Crystal; Space group; Case; Functional; Remark; Result; lab value
tetragonal Al3PAs2; No. 119; -; HSE06@PBE; -; calculated smallest direct gap 2.521 eV; -
hexagonal WSSe; No. 187; -; GFN1-xTB (tight binding); doubtful: it relaxed to a cell whose proportions differ from the given one's by over 8%; volume 17.8 Å³ per atom; -
orthorhombic Ta2Nb2VC5 (tantalum niobium vanadium carbide); No. 44; -; PET-OMat-S (machine-learned potential); -; volume 10.9 Å³ per atom; -
NbAs; I41md; +2.4% biaxial strain in the (001) plane, other dimensions held; DFT-PBE; -; lowest optical phonon at the zone centre (negative if imaginary) 136.6 cm⁻¹; -
orthorhombic TiIrO4 (titanium iridium oxide); No. 65; -; DFT-PBE; -; volume 10.9 Å³ per atom; -
rocksalt calcium telluride; No. 225; -; PET-OMat-S (machine-learned potential); -; bulk modulus 39 GPa; bulk modulus = 42 GPa (NaCl type, mean cation polyhedral modulus, equals crystal's by symmetry)
monoclinic Ti6CN5; No. 12; +1.5% biaxial strain in the (001) plane; DFT-PBE; -; "longest distance from N to its first shell of neighbours 2.185 Å; strain normal to the (001) plane -0.822 %"; -
monoclinic CoNi3Si4 (cobalt nickel silicide); No. 6; at 4 GPa; DFT-PBE; -; density of states within about 0.2 eV of the Fermi level 0.286 states/eV per atom; -
MnF2 (manganese(II) fluoride); -; 2D slab; DFT-PBE; -; ionization potential 5.80 eV; -
tetragonal TiSi3O8; No. 115; +2% uniaxial strain along [001]; DFT-PBEsol; -; volume 18.8 Å³ per atom; -
orthorhombic TiSiO4 (titanium orthosilicate); No. 65; -; DFT-PBEsol; -; calculated smallest direct gap 1.085 eV; -
trigonal Cd2BaCSe; No. 156; +2% biaxial strain in the (0001) plane, other dimensions held; DFT (LDA); doubtful: the gap is so narrow that the bands may be crossed or inverted; calculated smallest direct gap 0.096 eV; -
CaZn2As2; P-3m1; -; DFT-PBEsol; -; calculated band gap 0.44 eV; -
rhombohedral Li2TaNbO6 (lithium tantalum niobium oxide); No. 146; -; HSE06@PBE; -; calculated band gap 5.46 eV; -
hexagonal ordered AlSe0.5S0.5; No. 187; -; PBE+D3(BJ); -; volume 22.8 Å³ per atom; -
orthorhombic BaPbZr2O6 (barium lead zirconium oxide); No. 25; at 2.5 GPa; SCAN; doubtful; hole mass (harmonic mean over directions) 1.681 m_e; -
cubic intermetallic PdNi3; No. 225; -; DFT-PBEsol; -; net magnetic moment 0.51 μB per atom; Ni0.75Pd0.25 (alloy, Fm-3m): saturation moment per atom = 0.59 μB
LiPdSn2; Fm-3m; -; WC; -; bulk modulus 79 GPa; -
Pb3Hf3N8; Imm2; -; DFT-r2SCAN; doubtful: the gap is so narrow that the bands may be inverted; mean electron effective mass 0.16 electron masses; -
tetragonal SrTiO3 (strontium titanate); No. 99; +0.8% biaxial strain in the (001) plane; DFT-PBEsol; doubtful; hole mass (harmonic mean over directions) 1.169 m_e; -
rhombohedral Pb2ZrNbO6 (lead zirconium niobium oxide); No. 160; -; LAK; -; density of states within about 0.2 eV of the Fermi level 0.372 states/eV per atom; -
trigonal InBNSb; No. 156; -1.2% biaxial strain in the (0001) plane; DFT-PBEsol; -; volume 16.8 Å³ per atom; -
Nb4WC5; R-3m; -; DFT-PBE; -; density of states within about 0.2 eV of the Fermi level 0.440 states/eV per atom; -
Cu2ZnSnS4; I-42m; +1.6% uniaxial strain along [001]; DFT-r2SCAN; -; mean transverse strain -0.595 %; -
orthorhombic NiSi (nickel monosilicide); No. 59; -2.4% uniaxial strain along [010]; DFT-PBEsol; without LO-TO splitting; highest zone-center phonon frequency 416 cm⁻¹; NiSi (Pnma): highest zone-centre phonon = 398 cm⁻¹ (film, Raman scattering at room temperature)
cubic InAuPdSb (indium gold palladium antimonide); No. 216; -; PET-OMat-S (machine-learned potential); -; lowest optical phonon at the zone centre (negative if imaginary) -30.89 cm⁻¹; -
rhombohedral GeSi6C7; No. 160; -; DFT-PBEsol; -; "density 3.651 g/cm³; mean distance to the nearest neighbour 1.891 Å; lattice constant a 3.102 Å; lattice constant c 53.26 Å; mean distance from the Ge site to its 4 nearest neighbours 1.941 Å"; -
tetragonal intermetallic TiMoRu2; No. 123; on the lattice of TiNbRu2; DFT-PBEsol; -; lowest optical phonon at the zone centre (negative if imaginary) 126.0 cm⁻¹; -
orthorhombic intermetallic FeCdGa4Bi4; No. 21; at 4.5 GPa; BLYP; -; volume 25.5 Å³ per atom; -
MnFe2Pd2Ni7; Pmm2; -; DFT-PBE; -; "lattice constant a 3.624 Å; lattice constant b 3.653 Å; lattice constant c 10.93 Å; density 9.068 g/cm³; mean distance to the nearest neighbour 2.534 Å; shortest distance from Fe to its first shell of neighbours 2.471 Å"; -
monoclinic NbLiO2S; No. 9; +0.75% biaxial strain in the (001) plane; DFT-PBEsol; -; volume 13.3 Å³ per atom; -
CrMoO6 (chromium molybdenum oxide); -; 2D slab, +0.5% biaxial strain in its plane; rSCAN; -; calculated band gap 1.43 eV; -